| Compound | Space group | Case | Functional | Remark | Result | measured |
|---|---|---|---|---|---|---|
| CrMoO$_6$ | P4/mmm, No. 123 | under 5 GPa | GGA-PBEsol | - | unit cell dimension a 3.676 Å; c 7.301 Å; crystallographic density D$_x$ 4.106 g/cm^3; average distance from each atom to its closest neighbor 1.814 Å; avg. NN distance at the Cr site (6 neighbors) 1.817 Å | - |
| Sn7Si9 | R3m | - | SevenNet-l3i5 (machine-learned potential) | - | compression modulus 54 GPa | - |
| Ir$_2$PtNiSi$_4$ | Pm, No. 6 | biaxial ε$_∥$ = -1%, (100) plane | GGA-PBEsol | - | density of states within about 0.2 eV of the Fermi energy 0.239 states/eV per atom; strain energy 3.390 meV atom⁻¹; mean in-plane stress σ$_∥$ (positive = tensile) -3.816 GPa | - |
| VGe2Sb | R3m | - | SCAN | doubtful: it includes the strain energy of another functional's geometry | heat of formation 0.20 eV/atom | - |
| Na$_3$VP$_2$Cl$_2$ | Fmm2, No. 42 | - | PET-OMat-S (machine-learned potential) | - | min. optical phonon freq. at Γ (imag. as negative) 39.57 cm⁻¹ | - |
| MgSnS$_2$ | P4mm, No. 99 | under 1 GPa | HSE | - | theoretical energy band gap 0.87 eV | - |
| SrMnCO$_2$ | Pmmm, No. 47 | - | PET-OMat-S (machine-learned potential) | - | cell volume per atom 12.6 A^3/atom | - |
| SiGe3 | P-4m2 | - | DFT-LDA | doubtful: the gap is so narrow that the bands may be crossed or inverted | theoretical energy band gap 0.14 eV | - |
| zinc blende GeC | - | - | GW (G0W0@LDA) | - | theoretical energy band gap 2.49 eV | - |
| Sn$_2$SiGeO$_8$ | Pmmm, No. 47 | biaxial ε$_∥$ = -0.5%, (001) plane | PET-OMat-S+D3(BJ) (machine-learned potential) | - | cell volume per atom 10.6 A^3/atom | - |
| ordered SnS$_{1.4}$Se$_{0.6}$ | P3m1, No. 156 | ordered, space group P3m1, 10% unlike pairs | PBEsol0 | doubtful: it includes the strain energy of another functional's geometry | energy per atom referenced to the P3m1-ordered phase with 30% unlike pairs -1.330 meV atom⁻¹ | - |
| Pb$_4$Al$_2$TaNbO$_{12}$ | I4/mmm, No. 139 | - | GGA-PBE | - | hole effective mass (harmonic mean over directions) 0.491 mₑ; Hill-averaged shear modulus G$_H$ 99.15 GPa; Young's modulus (Voigt–Reuss–Hill average) 249.5 GPa; c$_{11}$ 314.5 GPa; c$_{12}$ 106.2 GPa | - |
| Bi$_2$InSbSe$_6$ | - | atomically thin sheet | r²SCAN | - | effective mass of electrons 0.19 mₑ | - |
| rock salt NbC | Fm$\bar{3}$m, No. 225 | - | r²SCAN | - | density of states within about 0.2 eV of the Fermi energy 0.353 states/eV per atom; avg. Fermi velocity v$_F$ 8.444 10⁵ m/s | - |
| trigonal Li$_2$ZrF$_6$ | - | - | GGA-PBEsol | without LO-TO splitting | highest optical phonon frequency at Γ 573 cm⁻¹ | - |
| Cd$_4$Hg$_2$SSe$_5$ | P3m1, No. 156 | biaxial ε$_∥$ = +0.8%, (11$\bar{2}$0) plane | GGA-PBE | - | unit cell dimension a 4.378 Å; c 21.57 Å; crystallographic density D$_x$ 5.976 g/cm^3; average distance from each atom to its closest neighbor 2.667 Å; d$_{min}$(Cd–first shell) 2.623 Å; longest Cd–neighbour distance in the first coordination sphere 2.701 Å | - |
| FeCoPt$_2$B$_2$ | Fmm2, No. 42 | - | DFT-LDA | - | density of states within about 0.2 eV of the Fermi energy 0.766 states/eV per atom; spin polarization P close to the Fermi level -43.06 %; maximum spin magnetic moment on a single atom 2.078 Bohr magnetons | - |
| Li$_2$Sb$_2$O$_3$Te$_3$ | R3, No. 146 | uniaxial strain ε = -1% along [0001] | GGA-PBEsol | - | average strain perpendicular to the loading direction 0.234 % | - |
| K$_2$PtC$_2$ | P$\bar{3}$m1, No. 164 | [11$\bar{2}$0]–[1$\bar{1}$00] shear strain: +3.6% | GGA-PBE | - | strain energy 1.100 meV atom⁻¹; shear component of the stress tensor 0.397 GPa | - |
| BiPO4 | Cmmm | - | GGA-PBEsol | - | crystallographic density D$_x$ 7.277 g/cm^3; average distance from each atom to its closest neighbor 1.814 Å; unit cell dimension a 6.881 Å; lattice parameter b 7.001 Å; c 2.880 Å; avg. NN distance at the P site (6 neighbors) 1.770 Å | BiPO4 (P21/m): density 6.323 g/cm³ |
| wurtzite-stannite MgCu$_2$SiSe$_4$ | - | uniaxial strain ε = -1.5% along [100] | revTPSS | - | effective mass of electrons 0.15 mₑ | - |
| LaScGe | I4/mmm, No. 139 | - | GGA-PBEsol | - | crystallographic density D$_x$ 5.728 g/cm^3; average distance from each atom to its closest neighbor 2.980 Å; unit cell dimension a 4.306 Å; c 16.04 Å; avg. NN distance at the Ge site (9 neighbors) 3.058 Å | - |
| beta-tin Si | I41/amd | - | GGA-PBEsol | without LO-TO splitting | highest optical phonon frequency at Γ 336 cm⁻¹ | Si (diamond, Fd-3m): highest zone-centre phonon 519.5 cm⁻¹ (Raman) |
| AuCu$_3$Sn$_4$ | C2/m, No. 12 | [010]–[100] shear strain: +1.5% | DFT-LDA | - | density of states within about 0.2 eV of the Fermi energy 0.315 states/eV per atom | - |
| Cs2Pb2Cl3Br3 | P-4m2 | +2% biaxial strain in the (001) plane | GGA-PBEsol | - | theoretical lowest direct bandgap 1.683 eV | unstrained CsPbBr1.5Cl1.5 (alloy, Pnma): band gap 2.6 eV (diffuse reflectance) |
| ordered Zr$_{0.75}$Ti$_{0.25}$Si | Pm, No. 6 | uniaxial strain ε = -2% along [010] | optB86b-vdW | - | density of states within about 0.2 eV of the Fermi energy 0.301 states/eV per atom | - |
| ZrCrN$_2$ | P4/mmm, No. 123 | cell parameters taken from ZrTiN$_2$ | GGA-PBE | - | density of states within about 0.2 eV of the Fermi energy 0.375 states/eV per atom; avg. Fermi velocity v$_F$ 5.412 10⁵ m/s; spin polarization P close to the Fermi level 29.53 %; maximum spin magnetic moment on a single atom 2.809 Bohr magnetons; free-carrier plasma energy averaged over all directions 5.856 eV; unscreened plasma energy in the basal plane 6.056 eV | - |
| TlPbI$_3$ | Pm$\bar{3}$m, No. 221 | - | GGA-PBE | - | effective mass of electrons 0.17 mₑ | - |
| Ca$_2$Mg$_4$AsBi$_3$ | Cm, No. 8 | - | GGA-PBE | - | min. optical phonon freq. at Γ (imag. as negative) 39.05 cm⁻¹ | - |
| ordered SnS$_{1.25}$Se$_{0.75}$ | Cm, No. 8 | under 4 GPa | MACE-MPA-0+D3(BJ) (machine-learned potential) | - | cell volume per atom 21.5 A^3/atom | - |
| PdAuBi$_8$ | C222, No. 21 | uniaxial [010] strain of -2.25%, laterally clamped | GGA-PBEsol | - | density of states within about 0.2 eV of the Fermi energy 0.563 states/eV per atom; strain energy 4.034 meV atom⁻¹; tension-positive uniaxial stress -1.960 GPa | - |
| HfSi$_4$C$_5$ | P3m1, No. 156 | - | GGA-PBEsol | - | crystallographic density D$_x$ 5.140 g/cm^3; average distance from each atom to its closest neighbor 1.916 Å; unit cell dimension a 3.153 Å; c 13.17 Å; avg. NN distance at the Hf site (4 neighbors) 2.100 Å | - |